Crystal, Space group, Case, measured, Method, Remark, Result
V3Mo2Rh, P4/mmm, -, -, r2SCAN meta-GGA, -, density of states within about 0.4 eV of the Fermi level 0.841 states/eV per atom
nickel(II) selenide, "P6_3/m, hexagonal", "(0001) facet, 5.6 Å thick film", -, r²SCAN+rVV10, -, work function 5.15 eV
Ta3As, "I-4, tetragonal", -, Ta3As (C2/c): volume = 17.00 Å³/atom (diffraction), r2SCAN meta-GGA, -, volume 17.1 Å³ per atom
Sc3Au2CuZn3, "P-62m, hexagonal", "(10-10) facet, 18.2 Å thick film", -, HSE06 hybrid DFT, -, density of states within about 0.2 eV of the Fermi level 0.543 states/eV per atom
BaSrTiSe4, "P2_1/m, monoclinic", "neutral Ba monovacancy, simulation box of 28 atoms", -, r2SCAN meta-GGA, -, mean outward shift of the defect site's first shell of neighbours 0.074 Å; largest shift of a host atom 0.266 Å
ordered In0.75Al0.25Sb, "Cm, monoclinic", "Sn dopant on a Sb site (site 7 of 8), substituted fraction x = 1/16", -, HSE06 hybrid DFT, -, calculated gap between filled and empty levels 0.000 eV
NbRhNi4, "F-43m, cubic", "Hf dopant on a Nb site, substituted fraction x = 1/4", -, SevenNet-0 (machine-learned potential), -, substitution energy -1.34 eV
Ru3PtAl4, "R-3m, rhombohedral", "(11-20) facet, 4.2 Å thick film", -, r²SCAN+SOC, -, work function 4.79 eV
Ga2Al3PAs4, "R3m, rhombohedral", "(11-20) facet, 4.0 Å thick film", -, HSE06 hybrid DFT, -, calculated band gap 2.55 eV
Ga6Al2P7Sb, "P1, triclinic", -, -, DFT-LDA, -, calculated widest gap near the Fermi level 0.667 eV; calculated gap between filled and empty levels 0.667 eV
Ru2NiAl3, P4/mmm, "(110) surface, 8.4 Å film", -, WC, -, work function 4.75 eV
ordered Cd0.375Zn0.625Te, "Pmm2, orthorhombic", "Cl dopant on a Te site (site 5 of 6), substituted fraction x = 1/16", -, DFT-LDA, doubtful: it includes the strain energy of another functional's geometry, substitution energy 0.09 eV
Ba2Sr3InGa5, "P-6m2, hexagonal", "neutral Ba monovacancy, 33-site supercell, all Δμ = 0 relative to the elemental phases", -, DFT (PBEsol), -, formation energy 1.40 eV
Ca8Cu3Ni, "Pm, monoclinic", -, -, PET-OMat-S (machine-learned potential), -, bulk modulus 26 GPa
InBiTe, "Pnma, orthorhombic", -, -, HISS, -, calculated band gap 1.17 eV
In2Te, -, "(110) film, about 12 Å thick", -, HSE06 hybrid DFT, -, calculated band gap 0.00 eV
Mg2SnGeN4, Pc, "Cu substituting for Mg (site 1 of 2), 25% Cu", -, DFT (PBEsol), -, lattice constant a 5.307 Å; lattice constant b 5.659 Å; lattice constant c 8.579 Å; mean distance from the doped site to its 4 nearest neighbours 2.057 Å; change in volume per atom -1.362 %
Cu3In, "P6_3/mmc, hexagonal", -, -, r2SCAN meta-GGA, -, volume 13.9 Å³ per atom
Pd8Ge, "I4/mmm, tetragonal", "neutral antisite Ge on the Pd sublattice (next to 2 Ge and 10 Pd), simulation box of 27 atoms", -, r2SCAN meta-GGA, -, density of states within about 0.4 eV of the Fermi level 0.830 states/eV per atom
Co3Ni5Cu2, P3m1, -, -, r2SCAN meta-GGA, -, density of states within about 0.4 eV of the Fermi level 0.915 states/eV per atom; spin polarisation near the Fermi level -68.48 %; largest spin moment on one atom 1.990 μB
In6As5Sb, "C2, monoclinic", "neutral antisite Sb on the In sublattice (site 2 of 3), 36-site supercell, all Δμ = 0 relative to the elemental phases", -, r2SCAN meta-GGA, doubtful, formation energy 1.88 eV
Fe3Co5Ni2, "Cm, monoclinic", -, -, DFT (PBEsol), -, volume 10.6 Å³ per atom
K2IrCl2Br4, C2/m, "(110) surface, 11.5 Å film", -, DFT (PBEsol), -, calculated band gap 0.00 eV
ErSCl, "Pmmn, orthorhombic", "2D form, 1 monolayer", -, BEEF-vdW, -, largest spin moment on one atom 2.725 μB